Calculated properties

| Crystal | Symmetry | System | Functional | Remark | Result | lab value |
|---|---|---|---|---|---|---|
| ScPdZn | Cmcm | (100) surface, 8.5 Å film | PBEsol | - | density of states within about 0.2 eV of the Fermi level 0.738 states/eV per atom | - |
| bcc Fe | Im-3m | (001) surface, 8.5 Å film | r²SCAN | - | density of states within about 0.2 eV of the Fermi level 0.600 states/eV per atom; spin polarisation near the Fermi level -55.44 %; largest spin moment on one atom 3.182 μB | - |
| NbSiC2 | P3m1 | (11-20) surface, 6.4 Å film | PBE | - | density of states within about 0.2 eV of the Fermi level 0.323 states/eV per atom | - |
| CuAl2 | C2/m, No. 12 | (001) face, 9.0 Å thick | PBE | - | density of states within about 0.2 eV of the Fermi level 0.352 states/eV per atom | - |
| ZrN | - | (10-10)-cut slab, thickness ≈ 8 Å, P substituted for the outermost N | PBEsol | - | density of states within about 0.2 eV of the Fermi level 0.458 states/eV per atom | - |
| AlTa | P4/mmm, No. 123 | (110) face, 11.9 Å thick | PBEsol | - | density of states within about 0.2 eV of the Fermi level 0.554 states/eV per atom | - |
| NiAs-type IrSn | P63/mmc | (10-10) surface, 10.4 Å film | PBEsol | - | density of states within about 0.2 eV of the Fermi level 0.469 states/eV per atom | - |
| Mn2LaGe2 | I4/mmm, No. 139 | - | LDA | - | density of states within about 0.2 eV of the Fermi level 0.669 states/eV per atom; spin polarisation near the Fermi level -14.71 %; largest spin moment on one atom 1.849 μB | ordered moment = 3.13 μB (for Mn, roughly, the total of in-plane spiral and ferromagnetic components, at 28 K, by neutron diffraction, on a powder) |
| CuAl | - | (110) film, about 10 Å thick | PBE | - | density of states within about 0.2 eV of the Fermi level 0.325 states/eV per atom | - |
| ordered Zr0.5Ti0.5Si2 | Amm2, No. 38 | (010) face, 5.4 Å thick | revPBE | - | density of states within about 0.2 eV of the Fermi level 0.785 states/eV per atom | - |
| RuMo | P-6m2, No. 187 | (11-20) face, 4.2 Å thick | PBE | - | density of states within about 0.2 eV of the Fermi level 1.356 states/eV per atom | - |
| BiMn | P6_3/mmc, No. 194 | (11-20) face, 4.1 Å thick | PBEsol | - | density of states within about 0.2 eV of the Fermi level 0.619 states/eV per atom; spin polarisation near the Fermi level -10.43 %; largest spin moment on one atom 3.262 μB | - |
| Pt2Mo-type Ni2V | - | (001) face, 11.3 Å thick | PBE | - | density of states within about 0.2 eV of the Fermi level 1.202 states/eV per atom | - |
| Ta2WN3 | P-62m | (10-10) surface, 4.5 Å film | PBEsol | - | density of states within about 0.2 eV of the Fermi level 0.650 states/eV per atom | - |
| TaNbSe8 | P422 | (100) surface, 5.9 Å film | PBEsol | - | density of states within about 0.2 eV of the Fermi level 0.364 states/eV per atom | - |
| LiCu2Sn | P63/mmc | (10-10) surface, 10.9 Å film | PBE | - | density of states within about 0.2 eV of the Fermi level 0.372 states/eV per atom | - |
| CuNi | Pm-3m, No. 221 | - | LDA | doubtful | density of states within about 0.2 eV of the Fermi level 1.193 states/eV per atom; spin polarisation near the Fermi level -54.16 % | - |
| MoNbAs2 | Imm2, No. 44 | (100) face, 5.0 Å thick | r²SCAN | - | density of states within about 0.2 eV of the Fermi level 0.379 states/eV per atom | - |
| PtNiGeSi | Pmn2_1, No. 31 | (100) face, 3.6 Å thick | PBE | - | density of states within about 0.2 eV of the Fermi level 0.577 states/eV per atom | - |
| ordered Hf0.5Ti0.5N | P4/mmm, No. 123 | (110) face, 6.5 Å thick | PBEsol | - | density of states within about 0.2 eV of the Fermi level 0.427 states/eV per atom | - |
| VSiC2 | P3m1, No. 156 | (11-20) face, 6.2 Å thick | PBE | - | density of states within about 0.2 eV of the Fermi level 0.441 states/eV per atom | - |
| PdZnMg2 | Fm-3m, No. 225 | (110) face, 6.9 Å thick | PBE | - | density of states within about 0.2 eV of the Fermi level 0.426 states/eV per atom | - |
| NiMn2O3 | P-3m1, No. 164 | (10-10) face, 8.0 Å thick | PBE | doubtful | density of states within about 0.2 eV of the Fermi level 0.529 states/eV per atom; spin polarisation near the Fermi level 10.82 %; largest spin moment on one atom 4.191 μB | - |
| Au4Ag | C2/m | (001) surface, 12.3 Å film | PBEsol | - | density of states within about 0.2 eV of the Fermi level 0.292 states/eV per atom | - |
| Al | - | (311) film, about 11 Å thick, with Ti for the outermost Al | PBE | doubtful | density of states within about 0.2 eV of the Fermi level 0.890 states/eV per atom | - |
| In2Au | Fm-3m, No. 225 | (111) face, 11.6 Å thick | PBE | - | density of states within about 0.2 eV of the Fermi level 0.497 states/eV per atom | - |
| corundum-type Ti2O3 | R-3c, No. 167 | (0001) face, 4.6 Å thick | PBEsol | - | density of states within about 0.2 eV of the Fermi level 0.615 states/eV per atom | - |
| Si3GeSn2 | P3m1, No. 156 | - | revPBE | doubtful | density of states within about 0.2 eV of the Fermi level 0.060 states/eV per atom | - |
| Hg2Mg | - | (001)-cut slab, ~14 Å thick, indexed on the ordered crystal's axes, outermost Hg replaced by Cd | PBEsol | - | density of states within about 0.2 eV of the Fermi level 0.379 states/eV per atom | - |
| MoNbS4 | C2/m, No. 12 | 2D slab, 2-layer slab | r2SCAN+rVV10 | - | density of states within about 0.2 eV of the Fermi level 0.411 states/eV per atom | - |
| CuO | P42/mmc | (101) surface, 5.1 Å film | PBEsol | - | density of states within about 0.2 eV of the Fermi level 0.651 states/eV per atom | - |
| Al2Ni | Immm, No. 71 | (001) face, 16.0 Å thick | r²SCAN | - | density of states within about 0.2 eV of the Fermi level 0.434 states/eV per atom | - |